Within GGA-PBE, Cd8SSe7 [Pm] (+6.75% shear strain between [100] and [001]) is found to have a computed smallest direct gap of 0.727 eV.
Within GGA-PBE, HfTiSi$_{4}$ [Amm2, No. 38] (remark: doubtful: it includes the strain energy of another functional's geometry) is found to have an energy of formation of -0.56 eV/atom.
In the lab, AgI (F-43m) shows a volume of 34.31 Å³/atom (diffraction). AgI [F-43m, No. 216] (sphalerite-type input structure) was studied in SCAN, where its volume equals 35.3 Å³/atom.
Within optB88-vdW, orthorhombic MnNiGe is found to have a computed band gap of 0.00 eV.